First-principles data

r2SCAN predicts that LaNi (110) (Pm3̄m) (spin polarization neglected) has an E_vac − EF of 2.46 eV.
r²SCAN+rVV10 predicts that B2 HfRh (211) has an E_vac − EF of 3.91 eV.
r2SCAN gives Chevrel phase MgMo₆S₈ (112̄0) an E_vac − EF of 5.33 eV.
r2SCAN gives the (001) surface of ScVSi (P4/nmm) an E_vac − EF of 2.79 eV.
r2SCAN predicts that Li₄PtIn (112̄0) (P6/mmm) has an E_vac − EF of 3.51 eV.
r2SCAN predicts that CaPdH (111) (P4/mmm) has an E_vac − EF of 3.00 eV.
r²SCAN+rVV10 gives AcPtSn (110) (I4₁md) an E_vac − EF of 3.67 eV.
PBE predicts that the (001) surface of Li2BaLaGe3 (Cmcm) has an E_vac − EF of 3.42 eV.
PBE predicts that PdTl₂ (211) (I4/mcm) has an E_vac − EF of 3.76 eV.
r²SCAN+rVV10 gives the (0001) surface of NiThTe (P-3m1) (no spin) an E_vac − EF of 5.00 eV.
r2SCAN predicts that CaAlSi (101̄2) (P6₃/mmc) has an E_vac − EF of 3.81 eV.
r2SCAN predicts that ScRhGe (101) (Pnma) has an E_vac − EF of 3.49 eV.
r²SCAN+rVV10 predicts that NiIn₂ (331) (Fm3̄m) (spin polarization neglected) has an E_vac − EF of 4.37 eV.
PBE gives ScZr₃ (221) (Pm3̄m) an E_vac − EF of 3.52 eV.
PBE predicts that the (0001) surface of TiSe₂ (titanium diselenide) (P3̄m1) has an E_vac − EF of 5.35 eV.
r2SCAN gives the (101) surface of YPd2Si2 (I4/mmm) an E_vac − EF of 3.44 eV.
PBE predicts that BaPd (010) (Cmcm) has an E_vac − EF of 2.09 eV.
r2SCAN predicts that the (10-11) surface of Ho2RhSi3 (P63/mmc) has an E_vac − EF of 3.86 eV.
PBE gives the (110) surface of CsCl-type RuSi (Pm-3m) an E_vac − EF of 4.93 eV.
PBE predicts that KCu₂Se₂ (103) (I4/mmm) has an E_vac − EF of 4.40 eV.
r²SCAN+rVV10 gives TiVRe₂ (110) (Fm3̄m) an E_vac − EF of 4.81 eV.
r²SCAN+rVV10 gives ZrSbH (001) (P4/nmm) an E_vac − EF of 4.60 eV.
r2SCAN predicts that Rb₂Pt₃CdTl₄ (0001) (P6/mmm) has an E_vac − EF of 1.39 eV.
r2SCAN gives TbBe₂Si₂ (103) (I4/mmm) an E_vac − EF of 4.09 eV.
PBE gives LaTh₂ (112̄0) (P6/mmm) an E_vac − EF of 3.38 eV.
r²SCAN+rVV10 gives LaNi₂Ge₂ (103) (I4/mmm) (spin polarization neglected) an E_vac − EF of 3.89 eV.
r²SCAN+rVV10 gives LaPt₄In (110) (F4̄3m) an E_vac − EF of 4.07 eV.
r²SCAN+rVV10 gives ThGeS (001) (I4/mmm) an E_vac − EF of 4.06 eV.
PBE gives the (001) surface of Ni2Be (I4/mmm) (no spin) an E_vac − EF of 4.87 eV.
Experiment gives La (P63/mmc) a work function of 3.5 eV (photoelectric measurement). PBE gives fcc lanthanum (331) an E_vac − EF of 2.93 eV.
When ZrAl3 (phase not stated) is measured, the work function is 3.31 eV (1400 K, approximate). r2SCAN gives D023 zirconium trialuminide (110) (I4/mmm) an E_vac − EF of 4.06 eV.
When Pb (Fm-3m) is measured, the work function is 4.14 eV (photoelectric). PBE predicts that the (331) surface of Pb (metallic lead) (Fm3̄m) has an E_vac − EF of 3.69 eV.